Q: What does DFT-r2SCAN give for PdTlRbF3Br (space group Pm, monoclinic) (under biaxial strain of +2% in the (001) plane)?
A: The lattice constant a is 6.528 Å, the lattice constant b is 3.931 Å, the lattice constant c is 6.436 Å, the density is 5.515 g/cm³, the mean distance to the nearest neighbour is 2.290 Å and the shortest distance from Rb to its first shell of neighbours is 2.819 Å.

Q: What does DSH give for PbO (space group P213, cubic)?
A: The calculated smallest direct gap is 3.556 eV.
Experimentally, PbO (P4/nmm) has a smallest direct gap of 2.84 eV (300 K, optical absorption).

Q: What does DFT-r2SCAN give for BiBaRb (space group P4/nmm, tetragonal) (remark: doubtful)?
A: The hole mass (harmonic mean over directions) is 1.098 m_e.

Q: What does DFT-PBEsol give for Ga4Se3S5 (space group P1, triclinic) (under biaxial strain of -1.2% in the (001) plane) (remark: without LO-TO splitting)?
A: The highest zone-center phonon frequency is 384 cm-1.

Q: What does SevenNet-l3i5 (machine-learned potential) give for RhAgS2 (space group R-3m, rhombohedral)?
A: The elastic constant C44 is 2.65 GPa and the Poisson's ratio (Hill average) is 0.432.

Q: What does r2SCAN+D3(BJ)-ATM give for TiHf2Te6 (space group P-3m1, trigonal)?
A: The formation energy is -0.93 eV/atom.

Task: estimate the rVV10 result for Pt2TaSe4Te2 (space group C2/m, monoclinic).
Answer: density of states within about 0.2 eV of the Fermi level 0.732 states/eV per atom, shear modulus (Hill average) 14.39 GPa, Young's modulus (Hill average) 38.39 GPa and Poisson's ratio (Hill average) 0.334

Q: What does HSE06+D3(BJ) give for Sb3InSe2S2Te2 (space group Cm) (on the lattice of Sb3GaSe2S2Te2)?
A: The calculated smallest direct gap is 0.905 eV.

Q: What does DFT-PBEsol give for AgZn2InSe4 (space group I-42m) (-1.5% biaxial strain in the (001) plane)?
A: The volume is 24.4 Å³/atom.

Q: What does DFT-r2SCAN give for Y2O2Se (space group P-3m1, trigonal) (under biaxial strain of +2.4% in the (0001) plane)?
A: The lattice constant a is 3.924 Å, the lattice constant c is 6.691 Å, the density is 5.373 g/cm³, the mean distance to the nearest neighbour is 2.387 Å, the shortest distance from O to its first shell of neighbours is 2.237 Å and the longest distance from O to its first shell of neighbours is 2.331 Å.

Q: What does DFT-PBEsol give for Ag3Ni (space group Pmmm, orthorhombic)?
A: The lowest optical phonon at the zone centre (negative if imaginary) is 95.05 cm⁻¹.

Task: estimate the SG4 result for BaHOI (space group P63mc, hexagonal).
Answer: hole mass (harmonic mean over directions) 1.079 m_e, shear modulus (Hill average) 7.92 GPa, Young's modulus (Hill average) 21.63 GPa, elastic constant C11 45.54 GPa and elastic constant C12 22.43 GPa

Q: What does r2SCAN+D3(BJ) give for InYKCsCl6 (space group R3, rhombohedral)?
A: The calculated smallest direct gap is 3.782 eV.

Q: What does DFT-PBEsol give for Cr3W2Si (space group Amm2, orthorhombic) (remark: without LO-TO splitting)?
A: The highest zone-center phonon frequency is 359 cm-1.

Task: estimate the optB88-vdW result for InSbSeTe2 (space group C2/m, monoclinic) (remark: doubtful: it includes the strain energy of another functional's geometry).
Answer: formation energy -0.26 eV/atom

Q: What does r2SCANh give for Zn2SSe (space group I-42d, tetragonal)?
A: The volume is 21.1 Å³/atom.

Q: What does DFT-PBEsol give for B2PN (space group P-4m2, tetragonal) (remark: without LO-TO splitting)?
A: The highest zone-center phonon frequency is 910 cm-1.

Task: estimate the HSE12 result for Hf2S (space group P63/mmc, hexagonal).
Answer: calculated band gap 0.00 eV

Q: What does DFT-PBEsol give for MoScC2 (space group P63/mmc, hexagonal)?
A: The elastic constant C33 is 415.1 GPa, the elastic constant C44 is 80.44 GPa, the Poisson's ratio (Hill average) is 0.309, the longitudinal speed of sound in a polycrystal is 8.043 km/s, the transverse speed of sound in a polycrystal is 4.229 km/s and the elastic Debye temperature is 636.3 K.

Task: estimate the PET-OMAD-S (machine-learned potential) result for LaSr2NaS4 (space group P2/m, monoclinic).
Answer: volume 25.7 Å³/atom

Task: estimate the WC result for PbIr2Ge (space group P-6m2, hexagonal) (remark: doubtful).
Answer: density of states within about 0.4 eV of the Fermi level 0.439 states/eV per atom

Task: estimate the r2SCAN+rVV10 result for Sn4SiGe3 (space group R3m, rhombohedral).
Answer: formation energy 0.11 eV/atom

Task: estimate the PBEsol+DMFT result for RuSe2 (space group C2/m, monoclinic) (sheared by +3.6% between the [001] and [010] axes).
Answer: largest lasting moment of a d shell in the paramagnet 0.044 μB and largest instantaneous moment of a d shell 1.495 μB

Q: What does DFT-PBEsol give for Ba5TeSe4 (space group Immm, orthorhombic)?
A: The transverse speed of sound in a polycrystal is 2.046 km/s and the elastic Debye temperature is 204.3 K.

Task: estimate the DFT-r2SCAN result for MgZn3S4 (space group Amm2).
Answer: lattice constant a 3.856 Å, lattice constant b 7.719 Å, lattice constant c 10.93 Å, density 3.561 g/cm³ and mean distance to the nearest neighbour 2.347 Å

Task: estimate the DFT-HSE06 result for CdZn3Te4 (space group P-43m, cubic) (remark: doubtful: it includes the strain energy of another functional's geometry).
Answer: energy of mixing from CdTe and ZnTe in the F-43m structure 9.066 meV/atom

Q: What does DFT-HSE06 give for ZnMg3O4 (space group P-6m2, hexagonal)?
A: The formation energy is -2.47 eV/atom.

Task: estimate the rVV10 result for As4Te3SeCl4 (space group P1, triclinic).
Answer: bulk modulus 28 GPa

Task: estimate the DFT-PBEsol result for Sr6Ir3Zn2Cd (space group Cm).
Answer: mean distance from Zn to its 3 nearest neighbours 2.492 Å and mean distance from Cd to its 3 nearest neighbours 2.656 Å

Task: estimate the DFT-r2SCAN result for HfZrAl2 (space group Amm2).
Answer: phonon-limited resistivity at 300 K 27.2 μΩ cm

Q: What does HISS give for Al2ZrZn3Ir6 (space group Immm, orthorhombic)?
A: The density of states within about 0.4 eV of the Fermi level is 0.157 states/eV per atom and the energy of mixing from Ir2ZnAl and Ir2ZnZr in the Fm-3m structure is 3.772 meV/atom.

Q: What does HSE03 give for Ca3MgSe4 (space group Imm2)?
A: The calculated band gap is 2.73 eV.